Calculated properties

Cu2NiPt (No. 12)
functional: LDA (VWN)
computed band gap E_g: 0.00 eV

S2W, sheet, same cell size and shape as WSe2
functional: rev-vdW-DF2
E_vac − E_VBM: 5.75 eV

ordered GaTe0.25Se0.25S0.5 (No. 42)
functional: MACE-MPA-0 (machine-learned potential)
volume: 25.3 Å³/atom

TiWAs2 (Imm2), +1% biaxial strain in the (010) plane
functional: PET-OMat-S (machine-learned potential)
strain energy: 2.162 meV atom⁻¹
mean in-plane stress σ_∥ (positive = tensile): 2.101 GPa

MgO (Fm-3m)
functional: GW (G₀W₀@PBE)
computed smallest valence-to-conduction band gap at the same k-point: 6.899 eV
experiment: band gap = 7.83 eV (rock salt)

BiSb (No. 10)
functional: PBE+D4
computed band gap E_g: 0.00 eV

Ce3HfO8 (No. 12)
functional: PBEsol
remark: doubtful
harmonic mean of the directional hole effective masses: 1.891 m0

MnMoN2 (No. 187), (11-20) in-plane biaxial strain of +2%, no out-of-plane cell relaxation
functional: PBEsol
net spin moment: 0.00 μB/atom

Ga2TeSe (R3m)
functional: LDA
remark: doubtful: the gap is so narrow that the bands may be inverted
conduction-band effective mass: 0.08 m0

GeO3Sn (No. 12), (001) in-plane biaxial strain of +1.5%, no out-of-plane cell relaxation
functional: r2SCAN+rVV10
conduction-band effective mass: 0.36 m0

CoPdSi4 (No. 166), 16 GPa
functional: PBE
volume: 13.3 Å³/atom

InGaAlP3 (P3m1), on the lattice of InGaAlAs3
functional: PET-MAD-S 1.6 (machine-learned potential)
bulk modulus: 47 GPa